r2SCAN+D3(BJ) run on CuInAl4O8 (F-43m, No. 216), neutral copper antisite on the aluminum site, 56-atom supercell finished: cell spin magnetic moment = 2 μB, largest on-site spin moment = 0.544 μB
r2SCAN run on Pb5SnS5Se (Pm, No. 6), neutral vacant sulfur site (site 3 of 5), 24-atom cell, μi = μi(pure element) finished: energy of formation = 2.34 eV
rVV10 run on W2Mo3S6Se4 (Cm), sheet, 2 layers finished: ionisation energy = 5.34 eV
HSE06+D3 run on AgGaP2S6 (C2, No. 5) finished: V/N = 20.9 Å³ per atom
r2SCAN run on Sc2Ni2In (P4/mbm, No. 127) finished: a-axis lattice constant = 7.132 angstrom, cell parameter along the c axis = 3.332 angstrom, mass per unit volume = 6.312 g/cm^3, mean nearest-neighbour distance = 2.622 angstrom, shortest interatomic contact = 2.474 angstrom; vs experiment: a = 7.168, c = 3.332 Å (X-ray powder diffraction)
LDA run on Zr2S3(010) surface (C2/m, No. 12), t_film = 21.4 Å (remark: doubtful: it includes the strain energy of another functional's geometry) finished: surface energy per unit area = 0.87 J/m2
r2SCAN run on α-TeO2, substitutional gallium on the tellurium site, site fraction 1/8 finished: cell spin magnetic moment = 1 μB, largest on-site spin moment = 0.126 μB
PBEsol run on SrPd2In (R-3m, No. 166) finished: V/N = 23.2 Å³ per atom
PBEsol run on RbScHgBr6 (P312, No. 149) finished: bulk modulus K = 13 GPa
rev-vdW-DF2 run on InBi4Te7 (P-3m1, No. 164), substitutional tungsten on the bismuth site (site 1 of 2), 25% W substitution finished: mean density of states in a window of roughly ±0.4 eV centred on EF = 0.465 states/eV per atom
BEEF-vdW run on Fe4CoAl(101) surface (P4/mmm, No. 123), t_film = 10.7 Å finished: mean density of states in a window of roughly ±0.2 eV centred on EF = 0.770 states/eV per atom, DOS spin polarization near EF = -52.17 %, largest on-site spin moment = 2.907 μB
PBEsol run on La3FeAu (C2/m) (remark: without LO-TO splitting) finished: highest phonon wavenumber at q = 0 (without LO–TO splitting) = 261 cm⁻¹